Simulation summary

| crystal | symmetry | case | method | result | observed |
|---|---|---|---|---|---|
| Zr3Al | P63/mmc | (20-21) surface | r²SCAN | work function 3.85 eV | - |
| diniobium pentoxide (Nb<sub>2</sub>O<sub>5</sub>) | #62 | - | r²SCAN | volume 17.9 Å³ per atom | Nb2O5 (C2/c): volume = 11.91 Å³/atom (diffraction) |
| Cd<sub>6</sub>GeTe<sub>8</sub> | #111 | - | r2SCAN+rVV10 | formation energy -0.41 eV per atom | - |
| Mg9Ga2O12 | C2/m | no spin | r²SCAN | formation energy -2.75 eV per atom | - |
| (11-20) PdCs$_6$I$_4$ surface | R-3c, rhombohedral | - | r2SCAN+rVV10 | ionization potential 2.59 eV | - |
| ordered CuInSe<sub>1.5</sub>S<sub>0.5</sub> | #5 | H at an interstitial site (H<sub>i</sub>) | r2SCAN, against HSE06's band edges | formation energy of interstitial H⁺ at the valence-band top 0.95 eV | - |
| villiaumite (sodium fluoride) | - | - | r2SCAN+rVV10 | theoretical band gap 7.29 eV | band gap = 11.5 eV |
| ordered BaCd<sub>0.5</sub>Zn<sub>0.5</sub>Te<sub>2</sub>(3 1 2) | #121 | - | r2SCAN+rVV10 | surface energy 0.47 J/m² | - |
| HfP2S6 | P42/m | - | r2SCAN+rVV10 | density 3.41 g/cm³; energy above competing phases 14 meV/atom; cohesive energy 4.35 eV/atom | - |
| Fe2Mo3O12 | P21/c | - | r2SCAN+U | net magnetic moment 0.00 μB per atom | - |
| Ce<sub>6</sub>InO<sub>12</sub> | #164 | - | r²SCAN | volume 14.5 Å³ per atom | - |
| tantalum trisulphide (TaS<sub>3</sub>) | #11 | - | r2SCAN+rVV10 | exfoliation energy 27.5 meV/Å² | - |
| Cs<sub>4</sub>ZnSe<sub>4</sub>(1 0 -1) | #11 | - | r2SCAN+rVV10 | surface energy 0.21 J/m² | - |
| Rh<sub>4</sub>Ti<sub>6</sub>N<sub>5</sub> | #164 | spin-paired calculation | r²SCAN | volume 11.2 Å³ per atom | - |
| gamma-manganese(IV) oxide | #12 | - | r2SCAN+U | density 4.97 g/cm³; energy above competing phases -68 meV/atom | MnO2 (pyrolusite, P42/mnm): density = 5 g/cm³ |
| NiPt | Pmma | - | r²SCAN | density 16.00 g/cm³; energy above competing phases 38 meV/atom; cohesive energy 5.24 eV/atom; states at Fermi level 0.85 per eV per atom | - |